According to HSE03, α-cadmium sulfate has a computed bandgap of 5.04 eV.
At the PBE+D4 level, Cu2SbBr (#156) shows a V/N of 23.4 Å³/atom.
At the PET-MAD-S 1.6 (machine-learned potential) level, CdZnIn4O8 (#216) (at 20 GPa) shows a V/N of 12.0 Å³/atom.
Measurements on SrHfO3 (Pnma) find a static permittivity of 31 (ceramic, at 1 MHz). At the DFT (PBEsol) level, strontium hafnate (#127) shows a static relative permittivity of 65.5.
According to SevenNet-l3i5 (machine-learned potential), RuTaCN (P63mc) has a lowest optical-branch frequency at the BZ center (negative for an imaginary mode) of -52.67 cm^-1.
At the MACE-MPA-0 (machine-learned potential) level, Fe3Pt2Ni3 (P4mm) shows a V/N of 12.7 Å³/atom.
At the DFT-LDA level, Cu2AuSn (Fm-3m) (on the lattice of Cu2NiSn) shows a computed bandgap of 0.00 eV.
At the DFT (PBE) level, BaSrHf2O6 (#123) shows a lattice parameter a of 4.170 Å, a c-axis lattice parameter of 8.339 Å, a crystal density of 7.764 g/cm3, an average distance from each atom to its closest neighbor of 2.248 Å, a shortest Hf–neighbor distance in the first coordination shell of 2.055 Å and a distance from Hf to its farthest first-shell neighbor of 2.114 Å.
Measurements on BaSn2 (P-3m1) find a volume of 34.65 Å³/atom (293 K, diffraction). According to PET-OMat-S (machine-learned potential), BaSn2 (#164) has a V/N of 36.7 Å³/atom.
At the PET-OMAD-S+D3(BJ) (machine-learned potential) level, NaSrIn3P4 (#215) (+3% biaxial strain in the (001) plane, other dimensions held) shows an elastic strain energy of 16.24 meV per atom and a mean in-plane normal stress in the tension-positive convention of 3.055 GPa.
At the DFT-LDA level, Sn2Hf2S7Se (P3m1) (remark: doubtful: it includes the strain energy of another functional's geometry) shows a ΔHf of -1.07 eV atom⁻¹.
According to DFT (PBEsol), an ultrathin sheet of HfSSe (+0.8% uniaxial strain along a shortest lattice vector) (remark: doubtful) has an average electron effective mass of 0.35 mₑ.
According to HSE06@PBE, SnGe3O8 (#65) has a computed bandgap of 2.98 eV.
According to DFT-LDA, SnGe7Pb4 (#8) has a V/N of 27.5 Å³/atom.
At the RPBE level, Ni3Ag2CuSn2 (#6) shows a density of electronic states g(E) within roughly 0.2 eV on either side of the Fermi level of 0.493 states/eV per atom.
According to r2SCAN meta-GGA, InGa2B3N6 (#156) (at 4.5 GPa) has an average electron effective mass of 0.54 mₑ.
According to PET-MAD-S 1.6 (machine-learned potential), tungsten trioxide (#129) (+0.8% biaxial strain in the (001) plane) has a lowest optical-branch frequency at the BZ center (negative for an imaginary mode) of -168.6 cm^-1.
At the DFT (PBE) level, tetragonal CsAuI3 (-1.2% biaxial strain in the (100) plane) shows an elastic strain energy of 0.619 meV per atom and a mean in-plane normal stress in the tension-positive convention of -0.181 GPa.
According to DFT (PBE), MoSi2-type OsAl2 (remark: without LO-TO splitting) has a maximum zone-center phonon frequency (no LO-TO splitting) of 454 cm^-1.
According to DFT (PBEsol), Bi2MnFeO6 (#146) has a lattice parameter a of 5.492 Å, a c-axis lattice parameter of 13.41 Å, a crystal density of 8.882 g/cm3 and an average distance from each atom to its closest neighbor of 2.021 Å.
At the DFT (PBEsol) level, L10 MnGa (no spin) shows a lattice parameter a of 2.886 Å, a c-axis lattice parameter of 2.877 Å, a crystal density of 8.636 g/cm3 and an average distance from each atom to its closest neighbor of 2.497 Å.
At the DFT (PBEsol) level, a sheet of TiSnSe4 (-1.5% biaxial strain in its plane) (remark: without LO-TO splitting) shows a maximum zone-center phonon frequency (no LO-TO splitting) of 279 cm^-1.
Measurements on unstrained CdSe (zincblende, F-43m) find a band gap of 1.67 eV. At the PBE+D3(BJ) level, cubic cadmium selenide (#216) (+0.75% biaxial strain in the (111) plane) shows a computed bandgap of 0.49 eV.
According to HSEsol, InGaAlP3 (P3m1) has a computed bandgap of 1.95 eV.
According to DFT (PBEsol), Nb3WO8 (#71) (at 20 GPa) has a V/N of 10.8 Å³/atom.
At the DFT-LDA level, In4PAs2Sb (R3m) (+3% biaxial strain in the (0001) plane) shows an elastic strain energy of 17.24 meV per atom and a mean in-plane normal stress in the tension-positive convention of 3.078 GPa.
As measured, Ga2S3 (Cc) has a = 11.117 Å (monoclinic ordered metal-deficient zinc blende, Cc setting, powder XRD, on the paper's own axes) and a density of 3.65 g/cm³ (298 K). At the DFT (PBE) level, α′-gallium(III) sulfide (#9) shows a lattice parameter a of 11.45 Å, a cell parameter along the b axis of 6.565 Å, a c-axis lattice parameter of 7.148 Å, a crystal density of 3.400 g/cm3, an average distance from each atom to its closest neighbor of 2.287 Å and a ∠(a, c) of the conventional cell of 121.1 degrees.
At the DFT (PBE) level, Ag3Zn3Sn2 (#25) shows a V/N of 19.5 Å³/atom.
At the MACE-MPA-0 (machine-learned potential) level, Fe7Ni (P-6m2) shows a c44 of 31.76 GPa, a VRH Poisson's ratio of 0.165, a longitudinal sound velocity vl (polycrystalline) of 3.796 km/s, a polycrystalline transverse sound velocity of 2.404 km/s and a ΘD (elastic) of 353.2 K.
According to WC, CoPt (Pm-3m) (remark: without LO-TO splitting) has a maximum zone-center phonon frequency (no LO-TO splitting) of 205 cm^-1.
At the WC level, an ultrathin sheet of ZrPtS2Se2 (+4.5% uniaxial strain along a shortest lattice vector) (remark: doubtful) shows an ionization energy of 5.92 eV.
At the SevenNet-l3i5+D3(BJ) (machine-learned potential) level, HfZrSi2N4O2 (P1) (remark: without LO-TO splitting) shows a maximum zone-center phonon frequency (no LO-TO splitting) of 963 cm^-1.